CaMgTi2O6 in R3 / r2SCAN meta-GGA / ordinary index of refraction no (E ⊥ c) 2.184 / refractive index nc (E ∥ c) 1.925
Zn3InAlSe6 in R3 / r2SCAN and r2SCAN+rVV10 / ordinary index of refraction no (E ⊥ c) 2.489 / refractive index nc (E ∥ c) 2.521
Zn2TeSe in Cm / r2SCAN meta-GGA / refractive index n for polarisation along θ = 4° from z, φ = 0° from x 2.678 / refractive index for light polarized along the b axis 2.684 / refractive index n for polarisation along θ = 86° from z, φ = 180° from x 2.685
Sr2YAlS5 in Cmc21 / r2SCAN meta-GGA / refractive index for light polarized along the a axis 2.237 / refractive index for light polarized along the b axis 2.192 / refractive index nc (E ∥ c) 2.172
Zn3Sn2O7 in Cmc2_1 / r2SCAN meta-GGA / refractive index for light polarized along the a axis 2.096 / refractive index for light polarized along the b axis 2.098 / refractive index nc (E ∥ c) 2.115
MgCd2S3 in Cmc2_1 / r2SCAN meta-GGA / refractive index for light polarized along the a axis 2.172 / refractive index for light polarized along the b axis 2.174 / refractive index nc (E ∥ c) 2.189
Na2MgSiO4 in Pc / r2SCAN meta-GGA / refractive index n for polarisation along θ = 2° from z, φ = 180° from x 1.547 / refractive index n for polarisation along θ = 88° from z, φ = 0° from x 1.556 / refractive index for light polarized along the b axis 1.558; vs experiment: Na2MgSiO4 (isometric): refractive index = 1.523 (at 589 nm)
SrAlSiN3 in P2_1 / r2SCAN meta-GGA / refractive index n for polarisation along θ = 31° from z, φ = 0° from x 2.100 / refractive index for light polarized along the b axis 2.134 / refractive index n for polarisation along θ = 59° from z, φ = 180° from x 2.169
Zr2Ru3Sb2 in R3m / r2SCAN meta-GGA / ordinary index of refraction no (E ⊥ c) 4.890 / refractive index nc (E ∥ c) 4.808
C4H6O7Sr in P2_1 / r2SCAN meta-GGA / refractive index for light polarized along the b axis 1.558 / refractive index n for polarisation along θ = 68° from z, φ = 180° from x 1.561 / refractive index n for polarisation along θ = 22° from z, φ = 0° from x 1.593
tetragonal sodium thioantimonate / r2SCAN meta-GGA / ordinary index of refraction no (E ⊥ c) 2.073 / refractive index nc (E ∥ c) 2.057
SnGeS2 in Pmn21 / r2SCAN meta-GGA / refractive index for light polarized along the a axis 3.560 / refractive index for light polarized along the b axis 3.480 / refractive index nc (E ∥ c) 3.331
IrSF in P3m1 / r2SCAN meta-GGA / ordinary index of refraction no (E ⊥ c) 3.294 / refractive index nc (E ∥ c) 2.036
SNAS (Sr3Al3NbSi2O14) / r2SCAN meta-GGA / ordinary index of refraction no (E ⊥ c) 1.749 / refractive index nc (E ∥ c) 1.788
Cu3VSeS3 in R3m / r2SCAN meta-GGA / ordinary index of refraction no (E ⊥ c) 2.655 / refractive index nc (E ∥ c) 2.670
Ga7Te10 in R32 / r2SCAN and r2SCAN+rVV10 / ordinary index of refraction no (E ⊥ c) 2.964 / refractive index nc (E ∥ c) 3.082
BaCu2HfS4 in I222 / r2SCAN meta-GGA / refractive index for light polarized along the a axis 2.497 / refractive index for light polarized along the b axis 2.366 / refractive index nc (E ∥ c) 2.416
CsAlSiO4 in Pna21 / r2SCAN meta-GGA / refractive index for light polarized along the a axis 1.585 / refractive index for light polarized along the b axis 1.585 / refractive index nc (E ∥ c) 1.585; vs experiment: CsAlSiO4 (phase not stated): refractive index = 1.574 (at 589 nm, optically isotropic), refractive index = 1.574 (at 589 nm)
Ba5OS4 in I4 / r2SCAN meta-GGA / ordinary index of refraction no (E ⊥ c) 2.088 / refractive index nc (E ∥ c) 2.094
MgCdZn2Se4 in I-42m / r2SCAN meta-GGA / ordinary index of refraction no (E ⊥ c) 2.402 / refractive index nc (E ∥ c) 2.400
MgGaAlSe4 in I-4 / r2SCAN meta-GGA / ordinary index of refraction no (E ⊥ c) 2.309 / refractive index nc (E ∥ c) 2.361
lithium zinc germanate (Li2ZnGeO4) in Pc / r2SCAN meta-GGA / refractive index n for polarisation along θ = 1° from z, φ = 0° from x 1.739 / refractive index for light polarized along the a axis 1.768 / refractive index for light polarized along the b axis 1.769
tungsten diselenide (WSe2) in P6_3mc / r2SCAN meta-GGA / ordinary index of refraction no (E ⊥ c) 3.791 / refractive index nc (E ∥ c) 2.469; vs experiment: WSe2 (P63/mmc): refractive index = 3.99 (at 1550 nm, in the basal plane, spectroscopic ellipsometry), refractive index = 4.5
Cs2LiPO4 in Cmc2_1 / r2SCAN meta-GGA / refractive index for light polarized along the a axis 1.638 / refractive index for light polarized along the b axis 1.627 / refractive index nc (E ∥ c) 1.621
BaSr3Bi2O in I4mm / r2SCAN and r2SCAN+rVV10 / ordinary index of refraction no (E ⊥ c) 2.914 / refractive index nc (E ∥ c) 2.783
SrLa2Se4 in I-42d / r2SCAN meta-GGA / ordinary index of refraction no (E ⊥ c) 2.730 / refractive index nc (E ∥ c) 2.717
ordered Ga0.5Al0.5P in R3m / r2SCAN meta-GGA / ordinary index of refraction no (E ⊥ c) 2.890 / refractive index nc (E ∥ c) 2.881
Ba3Y4O9 in R32 / r2SCAN meta-GGA / ordinary index of refraction no (E ⊥ c) 1.968 / refractive index nc (E ∥ c) 1.991
AlPSe4 in P-42c / r2SCAN meta-GGA / ordinary index of refraction no (E ⊥ c) 2.318 / refractive index nc (E ∥ c) 2.343
Sr2BiGaS5 in Cmc2_1 / r2SCAN and r2SCAN+rVV10 / refractive index for light polarized along the a axis 2.620 / refractive index for light polarized along the b axis 2.473 / refractive index nc (E ∥ c) 2.404
MgInGaF6 in P312 / r2SCAN meta-GGA / ordinary index of refraction no (E ⊥ c) 1.556 / refractive index nc (E ∥ c) 1.568
MgZn2Te3 in Cc / r2SCAN and r2SCAN+rVV10 / refractive index for light polarized along the b axis 2.588 / refractive index n for polarisation along θ = 69° from z, φ = 0° from x 2.590 / refractive index n for polarisation along θ = 21° from z, φ = 180° from x 2.599